MgZnO2 (R3m), (11-20) surface, 4.8 Å film by r2SCAN -> calculated smallest direct gap 2.462 eV [experimental value: MgZnO2 (alloy, P63mc): band gap 4.5 eV (film)]
GeSiO4 (P-421m), (100) surface, 6.5 Å film by HSEsol -> calculated smallest direct gap 4.900 eV
delafossite LaCuO2 (R-3m), (11-20) facet, 3.9 Å thick by HSE06 -> calculated smallest direct gap 3.729 eV
Ge4S2SeTe (Cm) by HSE06@PBE -> calculated smallest direct gap 1.282 eV
2H-CuGaO2 (P6_3/mmc), (11-20) facet, 4.5 Å thick by HSEsol -> calculated smallest direct gap 2.020 eV [experimental value: bulk CuGaO2 (Pna21): band gap 1.47 eV (powder, diffuse reflectance absorption edge)]
SrMg2N2 (P-3m1), (11-20) surface, 5.5 Å film by HSE06 -> calculated smallest direct gap 0.962 eV
ordered Sb2S1.5Te1.5 (Cm) by rev-vdW-DF2 -> calculated smallest direct gap 0.245 eV
ZrSiC2 (P6_3mc) by PBE -> calculated smallest direct gap 0.685 eV
InS (C2/m), two-dimensional structure, 2 monolayers by HSE06@PBE -> calculated smallest direct gap 2.755 eV [experimental value: bulk InS (Pnnm): smallest direct gap 2.44 eV (single crystal, 300 K, optical measurements)]
Ge2Sc2Se5 (P-3m1) by HSE06 -> calculated smallest direct gap 1.200 eV
GaB2As3 (Cmc21), (110) surface, 10.7 Å film by PBE+D4 -> calculated smallest direct gap 1.534 eV
Ge3Si (R3m), (11-20) surface, 9.8 Å film, hydrogen-capped by LDA -> calculated smallest direct gap 0.926 eV
chalcopyrite CuGaSe2, (110) facet, 12.0 Å thick by PBE -> calculated smallest direct gap 0.791 eV [experimental value: bulk CuGaSe2 (I-42d): band gap 1.6 eV]
CSi3 (Fmm2), (100) facet, 6.8 Å thick by PBE -> calculated smallest direct gap 0.698 eV
β-Y2Si2O7 (C2/m) by HSE06@PBE -> calculated smallest direct gap 6.692 eV
ordered In0.8Ga0.2P (R3m) by HSE06 -> calculated smallest direct gap 1.143 eV [experimental value: In0.8Ga0.2P (alloy, F-43m): band gap 1.54 eV (single crystal, 300 K, direct, absorption)]